| crystal | symmetry | method | bulk modulus B$_{0}$ [GPa] | experimental value |
|---|---|---|---|---|
| MgFeGe | No. 129 | r2SCAN meta-GGA | 87 | - |
| Ni$_{3}$MoTe$_{4}$ | No. 215 | r2SCAN meta-GGA | 46 | - |
| SrZnSi$_{2}$ | No. 63 | r2SCAN meta-GGA | 65 | - |
| Hf$_{3}$FeRh$_{2}$ | No. 123 | r2SCAN meta-GGA | 173 | - |
| Sc$_{2}$HfRh$_{4}$Zn | No. 166 | r2SCAN meta-GGA | 169 | - |
| Ti$_{4}$MoN$_{4}$ | No. 87 | r2SCAN meta-GGA | 274 | - |
| BaTiPdAs$_{2}$ | No. 119 | r2SCAN meta-GGA | 66 | - |
| scandium vanadate (ScVO$_{4}$) | No. 13 | r2SCAN meta-GGA | 158 | ScVO4 (zircon, I41/amd): bulk modulus 178 GPa (300 K, high-pressure powder XRD) |
| Ti2Ni-type Hf$_{2}$Rh | - | r2SCAN meta-GGA | 153 | - |
| BaAgAu$_{2}$Si | No. 123 | r2SCAN meta-GGA | 66 | - |
| cobalt(II) hexafluoroarsenate (Co(AsF$_{6}$)$_{2}$) | No. 2 | r²SCAN+U+rVV10 | 29 | - |
| RbScS$_{2}$ | No. 166 | r2SCAN meta-GGA | 52 | - |